Calculations on Cd3O6SnZn2 [P3m1] with DFT-PBE yield a calculated E_gap of 0.0 eV.

Calculations on Na6ZnGa2 [R-3m] with DFT-PBEsol yield a density of states N(E) averaged over approximately E_F ± 0.2 eV of 0.407 states/eV per atom.

With DFT-PBE, we obtain for AlHfN3Zr [P3m1] an E_form of -1.4 eV/atom.

With GFN1-xTB (tight binding), we obtain for NiCu7 [C2/m] a Voigt–Reuss–Hill shear modulus of 18.21 GPa and an isotropic Young's modulus in the Voigt–Reuss–Hill (VRH) scheme of 50.52 GPa.

With DFT-PBEsol, we obtain for rhombohedral cadmium titanate (under biaxial strain of +2% in the (0001) plane) a static k value of 24. Experimentally, unstrained CdTiO3 (R-3) has a static permittivity of 27 (powder, in the basal plane, infrared reflectance).

With DFT-PBE, we obtain for AgC2KMo2 [P-6m2] (uniaxial strain ε = -0.75% along [0001]) an a-axis lattice constant of 3.161 angstrom, a lattice constant c of 10.88 angstrom, a ρ of 6.400 g/cc, an average distance from each atom to its closest neighbor of 2.319 angstrom, a minimum first-shell coordination distance d_min of K of 2.896 angstrom and a maximum first-shell K–neighbour separation r_max of 3.161 angstrom.

Calculations on FeMnNi3Pd3 [Amm2] with DFT-PBE yield a calculated E_gap of 0.0 eV.

With DFT-PBEsol, we obtain for Be2Cd2SeTe3 [C2] a mean distance between the beryllium site and the 4 closest atoms of 2.392 angstrom.

Calculations on S2SeTeZn4 [P3m1] with PBE+D3(BJ) yield a calculated smallest valence-to-conduction band gap at the same k-point of 0.448 eV.

With DFT (LDA), we obtain for GaInP2 [P3m1] (uniaxial strain ε = -1.6% along [0001]) a volume per atom of 22 Å³ per atom.

Calculations on LiCl [P63mc] with DFT-PBE yield a volume per atom of 21 Å³ per atom. Measurements on LiCl (Fm-3m) find a volume of 17.00 Å³/atom (diffraction).

With DFT-PBEsol, we obtain for Cl3Li2 [R-3c] an E_form of -1.3 eV/atom.

Calculations on tantalum pentoxide (Ta2O5) [Cmmm] (uniaxial strain ε = +0.8% along [100]) with DFT-PBEsol yield a volume per atom of 14 Å³ per atom. As measured, unstrained Ta2O5 (Pmmm) has a volume of 12.73 Å³/atom (diffraction).

Calculations on silica (SiO2) [Cmce] (uniaxial strain ε = +1% along [010]) with DFT-PBEsol yield an a-axis lattice constant of 9.069 angstrom, a unit cell dimension b of 10.30 angstrom, a lattice constant c of 9.009 angstrom, a ρ of 1.896 g/cc, an average distance from each atom to its closest neighbor of 1.612 angstrom and a minimum first-shell coordination distance d_min of O of 1.610 angstrom. Experimentally, unstrained SiO2 (amorphous, fused quartz fiber) has a density of 2.2 g/cm³.

Calculations on a two-dimensional structure of cesium fluoride (CsF) with vdW-DF-cx yield an ionisation energy of 4.8 eV.

Calculations on CaO12Rb2V4 [I-4] with DFT (r2SCAN) yield a total magnetic moment per atom of 0.0 Bohr magnetons per atom.